Rh2O3(II)-type In₂O₃ by DFT (LDA) -> volume per atom 12 Å^3/atom; vs experimental value: In2O3 (R-3c): volume = 12.61 Å³/atom (diffraction)
GaSCl (space group R3m), on the lattice of AlSCl by HSE06+BSE -> binding energy of the first direct exciton 0.371 eV, photon energy of the first optically allowed exciton resonance 3.661 eV, index of refraction at 589 nm (excitons included) 2.260
ZrNbAs (space group P4/nmm) by hybrid DFT (HSE06) -> calculated bandgap energy 0.0 eV
ZnBa₂Si (space group R3m, #160) by PET-OMAD-S (machine-learned potential) -> elastic stiffness constant C11 60.07 GPa, elastic stiffness constant C12 8.03 GPa, elastic stiffness constant C13 -1.07 GPa, elastic stiffness constant C33 -2.87 GPa, elastic stiffness constant C44 -0.69 GPa